Calculated properties

Within r2SCAN, beryllium silicon nitride (BeSiN2) (Pmc21) is found to have a largest principal effective mass of holes of 5.76 m_e, a splitting between the top two valence bands at the VBM of 0.10 eV, a minimum interband spacing to the next-higher band over near-edge electron states of 1.99 eV and a minimum energy spacing between the highest and second-highest valence bands near the band edge of 0.05 eV.
CaZn2N2 (P-3m1) was studied in r2SCAN, where its largest principal effective mass of holes equals 1.55 m_e, its splitting between the top two valence bands at the VBM equals 0.00 eV, its minimum interband spacing to the next-higher band over near-edge electron states equals 2.47 eV, its minimum energy spacing between the highest and second-highest valence bands near the band edge equals 0.00 eV and its average effective mass of the heavier carrier equals 0.73 m_e.
Within r2SCAN, Ca2AsI (R-3m) is found to have a largest principal effective mass of holes of 2.49 m_e, a splitting between the top two valence bands at the VBM of 0.00 eV, a minimum interband spacing to the next-higher band over near-edge electron states of 1.32 eV and a minimum energy spacing between the highest and second-highest valence bands near the band edge of 0.00 eV.
Within r2SCAN, kiddcreekite (Cu6SnWS8) is found to have a largest principal effective mass of holes of 1.13 m_e, a splitting between the top two valence bands at the VBM of 0.00 eV, a minimum interband spacing to the next-higher band over near-edge electron states of 0.59 eV, a minimum energy spacing between the highest and second-highest valence bands near the band edge of 0.00 eV and an average effective mass of the heavier carrier of 1.13 m_e.
α-germanium(II) sulfide was studied in r²SCAN+rVV10, where its largest principal effective mass of holes equals 1.82 m_e, its splitting between the top two valence bands at the VBM equals 0.95 eV, its minimum interband spacing to the next-higher band over near-edge electron states equals 0.00 eV, its minimum energy spacing between the highest and second-highest valence bands near the band edge equals 0.56 eV, its energy of the lowest opposite-spin conduction state above the conduction band minimum equals 0.00 eV and its depth of the highest opposite-spin valence state below the valence band maximum equals 0.00 eV. When it is measured, the hole mass is 1.59 m_e (orthorhombic layered, along b, 77 K, ARPES).
Li4AgCl5 (R-3m) was studied in r²SCAN+rVV10, where its largest principal effective mass of holes equals 29.46 m_e, its splitting between the top two valence bands at the VBM equals 0.23 eV, its minimum interband spacing to the next-higher band over near-edge electron states equals 2.31 eV, its minimum energy spacing between the highest and second-highest valence bands near the band edge equals 0.13 eV, its energy of the lowest opposite-spin conduction state above the conduction band minimum equals 0.00 eV and its depth of the highest opposite-spin valence state below the valence band maximum equals 0.00 eV.
MnSbSe2I (C2/m) was studied in r²SCAN+rVV10, where its largest principal effective mass of holes equals 21.67 m_e, its splitting between the top two valence bands at the VBM equals 0.24 eV, its minimum interband spacing to the next-higher band over near-edge electron states equals 0.02 eV and its minimum energy spacing between the highest and second-highest valence bands near the band edge equals 0.10 eV.
Within r2SCAN, Na2CdGeO4 (Pc) is found to have a largest principal effective mass of holes of 18.13 m_e, a splitting between the top two valence bands at the VBM of 0.17 eV, a minimum interband spacing to the next-higher band over near-edge electron states of 2.89 eV and a minimum energy spacing between the highest and second-highest valence bands near the band edge of 0.00 eV.
BaGaSbO (Cmcm) was studied in r2SCAN, where its largest principal effective mass of holes equals 3.19 m_e, its splitting between the top two valence bands at the VBM equals 0.84 eV, its minimum interband spacing to the next-higher band over near-edge electron states equals 1.07 eV, its minimum energy spacing between the highest and second-highest valence bands near the band edge equals 0.76 eV, its energy of the lowest opposite-spin conduction state above the conduction band minimum equals 0.00 eV and its depth of the highest opposite-spin valence state below the valence band maximum equals 0.00 eV.
Within r²SCAN+rVV10, CaGeTe2 (R-3m) is found to have a largest principal effective mass of holes of 1.09 m_e, a splitting between the top two valence bands at the VBM of 0.59 eV, a minimum interband spacing to the next-higher band over near-edge electron states of 0.00 eV, a minimum energy spacing between the highest and second-highest valence bands near the band edge of 0.43 eV and a p-type N_v*K* of 1.4.
Within r2SCAN, IrSbTe (P213) is found to have a largest principal effective mass of holes of 0.33 m_e, a splitting between the top two valence bands at the VBM of 0.64 eV, a minimum interband spacing to the next-higher band over near-edge electron states of 0.27 eV, a minimum energy spacing between the highest and second-highest valence bands near the band edge of 0.36 eV and a r2SCAN n-type Fermi surface complexity factor N_v*K* of 0.90.
Within r2SCAN, zinc-blende ZnSe (F-43m) is found to have a largest principal effective mass of holes of 0.652 m_e and a splitting between the top two valence bands at the VBM of 0.00 eV. As measured, it has a hole mass of 0.6 m_e (zincblende).
Within r2SCAN, SrPbMgS4 (I-4) is found to have a largest principal effective mass of holes of 3.29 m_e, a splitting between the top two valence bands at the VBM of 0.37 eV, a smallest vertical energy difference between the electron band and the next band near the CB edge of 2.76 eV, a minimum energy spacing between the highest and second-highest valence bands near the band edge of 0.28 eV, an energy of the lowest opposite-spin conduction state above the conduction band minimum of 0.00 eV and a depth of the highest opposite-spin valence state below the valence band maximum of 0.00 eV.
Within r2SCAN, LuSbO4 (I41/a) is found to have a largest principal effective mass of holes of 15.29 m_e, a splitting between the top two valence bands at the VBM of 0.04 eV, a minimum interband spacing to the next-higher band over near-edge electron states of 2.34 eV, a minimum energy spacing between the highest and second-highest valence bands near the band edge of 0.00 eV, an energy of the lowest opposite-spin conduction state above the conduction band minimum of 0.00 eV and a depth of the highest opposite-spin valence state below the valence band maximum of 0.00 eV.
Within r2SCAN, Th2WTeO10 (P-1) is found to have a largest principal effective mass of holes of 5.85 m_e, a splitting between the top two valence bands at the VBM of 0.10 eV, a minimum interband spacing to the next-higher band over near-edge electron states of 0.37 eV, a minimum energy spacing between the highest and second-highest valence bands near the band edge of 0.04 eV, an energy of the lowest opposite-spin conduction state above the conduction band minimum of 0.00 eV and a depth of the highest opposite-spin valence state below the valence band maximum of 0.00 eV.
Hg3InSe4Br (P1) was studied in r²SCAN+rVV10, where its largest principal effective mass of holes equals 1.44 m_e, its splitting between the top two valence bands at the VBM equals 0.57 eV, its minimum interband spacing to the next-higher band over near-edge electron states equals 2.13 eV, its minimum energy spacing between the highest and second-highest valence bands near the band edge equals 0.49 eV, its energy of the lowest opposite-spin conduction state above the conduction band minimum equals 0.00 eV and its depth of the highest opposite-spin valence state below the valence band maximum equals 0.00 eV.
tin(II) bromide iodide (SnIBr) (Pnma) was studied in r2SCAN, where its largest principal effective mass of holes equals 0.94 m_e, its splitting between the top two valence bands at the VBM equals 0.00 eV, its minimum interband spacing to the next-higher band over near-edge electron states equals 0.00 eV, its minimum energy spacing between the highest and second-highest valence bands near the band edge equals 0.00 eV and its larger of the average electron and hole effective masses in r2SCAN equals 0.87 m_e.
hafnium oxysulfide (HfOS) (P4/nmm) was studied in r²SCAN+rVV10, where its largest principal effective mass of holes equals 1.21 m_e, its splitting between the top two valence bands at the VBM equals 0.00 eV, its minimum interband spacing to the next-higher band over near-edge electron states equals 1.15 eV, its minimum energy spacing between the highest and second-highest valence bands near the band edge equals 0.00 eV, its energy of the lowest opposite-spin conduction state above the conduction band minimum equals 0.00 eV and its depth of the highest opposite-spin valence state below the valence band maximum equals 0.00 eV.
AlGeTe (R-3m) was studied in r²SCAN+rVV10, where its largest principal effective mass of holes equals 1.05 m_e, its splitting between the top two valence bands at the VBM equals 0.51 eV, its minimum interband spacing to the next-higher band over near-edge electron states equals 1.17 eV, its minimum energy spacing between the highest and second-highest valence bands near the band edge equals 0.41 eV and its average in-plane hole effective mass equals 1.05 m_e.
Within r2SCAN, delafossite AgFeO2 (R-3m) is found to have a largest principal effective mass of holes of 1.80 m_e, a splitting between the top two valence bands at the VBM of 0.38 eV, a minimum interband spacing to the next-higher band over near-edge electron states of 0.10 eV and a minimum energy spacing between the highest and second-highest valence bands near the band edge of 0.00 eV.
TlTaF6 (R-3) was studied in r2SCAN, where its largest principal effective mass of holes equals 1.93 m_e, its splitting between the top two valence bands at the VBM equals 1.62 eV, its minimum interband spacing to the next-higher band over near-edge electron states equals 0.00 eV, its minimum energy spacing between the highest and second-highest valence bands near the band edge equals 1.51 eV, its average effective mass of the heavier carrier equals 7.81 m_e and its mean effective mass ratio max(m_e*, m_h*)/min(m_e*, m_h*) equals 4.17.
CaThAs2 (R-3m) was studied in r²SCAN+rVV10, where its largest principal effective mass of holes equals 0.76 m_e, its splitting between the top two valence bands at the VBM equals 0.00 eV, its minimum interband spacing to the next-higher band over near-edge electron states equals 1.80 eV, its minimum energy spacing between the highest and second-highest valence bands near the band edge equals 0.00 eV, its average effective mass of the heavier carrier equals 0.62 m_e and its contrast between electron and hole directions equals 1.3.
HfSb2O6 (P3) was studied in r²SCAN+D4, where its largest principal effective mass of holes equals 0.81 m_e, its hole density-of-states effective mass equals 0.64 m_e, its splitting between the top two valence bands at the VBM equals 1.86 eV and its minimum energy spacing between the highest and second-highest valence bands near the band edge equals 1.76 eV.
Hg2SnSe4 (I-4) was studied in r²SCAN+rVV10, where its largest principal effective mass of holes equals 0.65 m_e, its splitting between the top two valence bands at the VBM equals 0.00 eV, its minimum interband spacing to the next-higher band over near-edge electron states equals 1.83 eV, its minimum energy spacing between the highest and second-highest valence bands near the band edge equals 0.00 eV, its energy of the lowest opposite-spin conduction state above the conduction band minimum equals 0.00 eV and its depth of the highest opposite-spin valence state below the valence band maximum equals 0.00 eV.
Within r2SCAN, Ca2NbN3 (P-1) is found to have a largest principal effective mass of holes of 1.39 m_e, a splitting between the top two valence bands at the VBM of 0.01 eV, a minimum interband spacing to the next-higher band over near-edge electron states of 0.80 eV and a minimum energy spacing between the highest and second-highest valence bands near the band edge of 0.00 eV.
Within r²SCAN+rVV10, Sn2TeCl2 (R-3m) is found to have a largest principal effective mass of holes of 1.01 m_e, a splitting between the top two valence bands at the VBM of 0.98 eV, a minimum interband spacing to the next-higher band over near-edge electron states of 0.64 eV, a minimum energy spacing between the highest and second-highest valence bands near the band edge of 0.88 eV, an energy of the lowest opposite-spin conduction state above the conduction band minimum of 0.00 eV and a depth of the highest opposite-spin valence state below the valence band maximum of 0.00 eV.
Within r2SCAN, delafossite LuAgO2 (R-3m) is found to have a largest principal effective mass of holes of 1.18 m_e, a splitting between the top two valence bands at the VBM of 0.69 eV, a minimum interband spacing to the next-higher band over near-edge electron states of 3.86 eV, a minimum energy spacing between the highest and second-highest valence bands near the band edge of 0.59 eV, an energy of the lowest opposite-spin conduction state above the conduction band minimum of 0.00 eV and a depth of the highest opposite-spin valence state below the valence band maximum of 0.00 eV.
Within r²SCAN+rVV10, ReAlSi (Cm) is found to have a largest principal effective mass of holes of 19.67 m_e, a splitting between the top two valence bands at the VBM of 1.00 eV, a minimum interband spacing to the next-higher band over near-edge electron states of 0.93 eV, a minimum energy spacing between the highest and second-highest valence bands near the band edge of 0.90 eV, an average effective mass of the heavier carrier of 0.51 m_e and a contrast between electron and hole directions of 35.8.
Within r2SCAN, Cs3TlCl4 (Fmm2) is found to have a largest principal effective mass of holes of 4.393 m_e, a splitting between the top two valence bands at the VBM of 1.04 eV, an average effective mass of the heavier carrier of 1.25 m_e and a mean effective mass ratio max(m_e*, m_h*)/min(m_e*, m_h*) of 1.11.
Cs2CaTa2O7 (R-3m) was studied in a calculation of effective masses (r²SCAN on HSE06's structure, without spin-orbit coupling) (remark: or more), where its largest principal effective mass of holes equals 50 m_e.
Within r²SCAN+rVV10, TlSbS2 (P21/c) is found to have a largest principal effective mass of holes of 1.32 m_e, a splitting between the top two valence bands at the VBM of 0.33 eV, a minimum interband spacing to the next-higher band over near-edge electron states of 0.00 eV, a minimum energy spacing between the highest and second-highest valence bands near the band edge of 0.26 eV and a m*_max (electrons and holes, all directions) of 1.32 m_e.
strontium zincate (SrZnO2) (Pnma) was studied in r2SCAN, where its largest principal effective mass of holes equals 43.424 m_e and its splitting between the top two valence bands at the VBM equals 0.01 eV.